Computed values

Task: estimate the PBE0@PBE result for the (11-20) surface of MgCdTe2 in R3m (13.9 Å film).
Answer: calculated direct gap E<sub>g</sub>,dir 3.030 eV

Q: What does PBEsol give for the (11-20) surface of GaAlNAs in R3m (5.4 Å film)?
A: The calculated direct gap E<sub>g</sub>,dir is 0.550 eV.

In experiments on SiO2 (P42/mnm), the optical gap is 8.75 eV (single crystal, 290 K, optical absorption threshold).
Q: What does PBE0@PBE give for α-quartz silica in P3<sub>2</sub>21?
A: The calculated direct gap E<sub>g</sub>,dir is 8.759 eV.

Task: estimate the PBE0@PBE result for silicon ditelluride in I-42d.
Answer: calculated direct gap E<sub>g</sub>,dir 2.545 eV

Q: What does PBE+D3 give for a SrCd<sub>2</sub>As<sub>2</sub>(0001) slab in P-3m1 (film 14.7 angstroms in thickness)?
A: The calculated direct gap E<sub>g</sub>,dir is 0.291 eV.

Q: What does HSEsol give for an ordered Sc<sub>0.5</sub>Al<sub>0.5</sub>N(110) slab in P4/mmm (film 6.4 angstroms in thickness)?
A: The calculated direct gap E<sub>g</sub>,dir is 2.355 eV.

In the lab, GeSe (Pnma) shows a smallest direct gap of 1.52 eV (nanostructure, 4 layers, diffuse reflectance).
Task: estimate the rSCAN result for a 2D form of α-germanium selenide (number of layers: 3).
Answer: calculated direct gap E<sub>g</sub>,dir 1.151 eV

Experiment gives AlN (F-43m) a smallest direct gap of 5.93 eV (film, spectroscopic ellipsometry).
Task: estimate the PBE0@PBE result for an aluminum nitride(001) slab in Fm-3m (film 4.0 angstroms in thickness).
Answer: calculated direct gap E<sub>g</sub>,dir 4.878 eV

Q: What does PBEsol give for the (001) surface of SnGe2O6 in C2/c (10.6 Å film)?
A: The calculated direct gap E<sub>g</sub>,dir is 1.333 eV.

Q: What does LDA give for a TiGeO<sub>4</sub>(010) slab in Cmmm (film 12.9 angstroms in thickness)?
A: The calculated direct gap E<sub>g</sub>,dir is 1.229 eV.

Task: estimate the PBE result for an ordered Mg<sub>0.25</sub>Cd<sub>0.75</sub>S<sub>0.5</sub>Te<sub>0.5</sub>(11-20) slab in R3m (film 8.7 angstroms in thickness).
Answer: calculated direct gap E<sub>g</sub>,dir 1.762 eV

Q: What does HSE06@PBE give for a sheet of Bi2Sb2Se3Te3 in Cm (1 layer)?
A: The calculated direct gap E<sub>g</sub>,dir is 1.454 eV.

Task: estimate the r²SCAN result for a film with its surfaces parallel to the (100) planes of hafnia (film thickness ~10 Å).
Answer: calculated direct gap E<sub>g</sub>,dir 4.588 eV

Task: estimate the revPBE+D3(BJ) result for a 2D form of CaH<sub>4</sub>CdO<sub>4</sub> in P2/m (number of layers: 2).
Answer: calculated direct gap E<sub>g</sub>,dir 3.039 eV

As measured, Ga0.8In0.2As (alloy, F-43m) has a band gap of 1.13 eV (film, 300 K, direct, epitaxial single crystal on (100) GaAs, n = 1e17 to 1e18 cm-3, electroreflectance).
Task: estimate the LDA result for InGa4As5 in Imm2 (remark: doubtful: the gap is so narrow that the bands may be crossed or inverted).
Answer: calculated direct gap E<sub>g</sub>,dir 0.122 eV

Task: estimate the PBE0@PBE result for the (110) surface of H4NBr in P-43m (5.6 Å film).
Answer: calculated direct gap E<sub>g</sub>,dir 5.710 eV

Task: estimate the HSE06 result for a diamond-cubic germanium(111) slab (H-terminated 6.7 Å slab).
Answer: calculated direct gap E<sub>g</sub>,dir 1.262 eV

Task: estimate the r²SCAN result for the (110) surface of Si2CGe in Pmn21 (12.7 Å film).
Answer: calculated direct gap E<sub>g</sub>,dir 0.362 eV

Experimentally, Ga0.5Al1.5O3 (alloy, R-3c) has a band gap of 7.88 eV (film, XPS energy-loss onset).
Task: estimate the LDA result for ordered Ga<sub>0.5</sub>Al<sub>1.5</sub>O<sub>3</sub> in R-3.
Answer: calculated direct gap E<sub>g</sub>,dir 4.962 eV

Q: What does PBE0@PBE give for the (010) surface of Cd2ZnSeTe2 in Imm2 (8.7 Å film)?
A: The calculated direct gap E<sub>g</sub>,dir is 2.695 eV.

Q: What does PBE give for a (110) film of CdS (about 10 Å thick)?
A: The calculated direct gap E<sub>g</sub>,dir is 1.597 eV.

Task: estimate the HSE06@PBE result for chalcopyrite MgSnAs<sub>2</sub>.
Answer: calculated direct gap E<sub>g</sub>,dir 1.156 eV

Q: What does r²SCAN give for zinc-blende Si<sub>0.5</sub>Ge<sub>0.5</sub>?
A: The calculated direct gap E<sub>g</sub>,dir is 1.762 eV.

Measurements on Al2O3 (hR10, R-3c) find a band gap of 8.7 eV (ceramic, >99% purity).
Task: estimate the HSE06@PBE result for aluminum oxide in R3m.
Answer: calculated direct gap E<sub>g</sub>,dir 6.067 eV

Task: estimate the RPBE result for an InGa<sub>2</sub>As<sub>3</sub>(100) slab in I-4m2 (film 8.3 angstroms in thickness).
Answer: calculated direct gap E<sub>g</sub>,dir 1.103 eV

As measured, bulk AgGaS2 (I-42d) has a band gap of 2.65 eV.
Task: estimate the PBEsol result for a tetragonal silver thiogallate(110) slab (film 6.1 angstroms in thickness).
Answer: calculated direct gap E<sub>g</sub>,dir 1.915 eV

Q: What does PBEsol give for the (110) surface of InTl2GaSe4 in P2/m (13.6 Å film)?
A: The calculated direct gap E<sub>g</sub>,dir is 1.158 eV.

Task: estimate the HSE06@PBE result for a 2D form of 3R-MoSSe in R3m (number of layers: 2).
Answer: calculated direct gap E<sub>g</sub>,dir 1.624 eV

Experimentally, MgSiN2 (Pna21) has a smallest direct gap of 6.35 eV (film, optical transmittance).
Q: What does r²SCAN give for the (11-20) surface of MgSiN2 in P3m1 (10.8 Å film)?
A: The calculated direct gap E<sub>g</sub>,dir is 2.081 eV.

In the lab, Nb2O5 (orthorhombic, Pbam) shows a band gap of 3.5 eV.
Task: estimate the r²SCAN result for R-niobium(V) oxide in C2/m.
Answer: calculated direct gap E<sub>g</sub>,dir 3.311 eV

Task: estimate the revPBE+D3(BJ) result for a 2D form of In<sub>6</sub>Se<sub>3</sub>Te<sub>2</sub>S in Cm (number of layers: 2).
Answer: calculated direct gap E<sub>g</sub>,dir 1.101 eV

Q: What does HSE06@PBE give for a TlGaAlP<sub>3</sub>(010) slab in Imm2 (film 6.0 angstroms in thickness)?
A: The calculated direct gap E<sub>g</sub>,dir is 1.565 eV.